First-principles data

Crystal  Space group  Case  Method  Remark  Result  experiment
Cl4KPdRb  Pmmm  -  PET-MAD-S 1.6 (machine-learned potential)  -  Debye temperature from elastic wave velocities 205.4 K  -
vanadium diphosphide  C2/m  -  SG4  -  density of electronic states g(E) within roughly 0.2 eV on either side of the Fermi level 0.180 states/eV per atom  -
ordered AlSb0.4As0.6  Cm  -  AM05  -  computed VBM–CBM gap 0.96 eV  -
K2MgC2O6  R-3m  -  r²SCAN  -  theoretical density 2.811 g/cm3; mean nearest-neighbor separation 1.627 Å; length of lattice vector a 5.157 Å; c 17.12 Å; mean distance d_avg of the 6 nearest atoms from the K site 2.731 Å  density 2.671 g/cm³ (single crystal), a = 5.154, c = 17.288 Å (single crystal, synchrotron single-crystal XRD)
AlPt2In  Cmcm  -  r²SCAN  -  mean atomic volume 17.5 A^3/atom  -
Ca2Cl6InK  R3  -  LDA  -  mean atomic volume 27.1 A^3/atom  -
lithium thioindate  R-3m  -  PBEsol0  -  computed VBM–CBM gap 3.28 eV  LiInS2 (Pna21): band gap 3.57 eV (298 K)
Ag2GeHgTe4  I-42m  -  HSE12  -  mean atomic volume 32.2 A^3/atom  -
CdSeTe3Zn3  R3m  P = 2 GPa  PBEsol  doubtful  εs 11.0  -
Cd4S3Te  Pmn21  -  Stillinger-Weber (force field)  -  mean atomic volume 26.9 A^3/atom  -
dihafnium nitride  P-3m1  -  HSE06  -  lowest zone-center optical phonon frequency (negative if imaginary) 117.7 cm⁻¹  -
AgAl3  P21/m  -  LDA  -  computed VBM–CBM gap 0.00 eV  -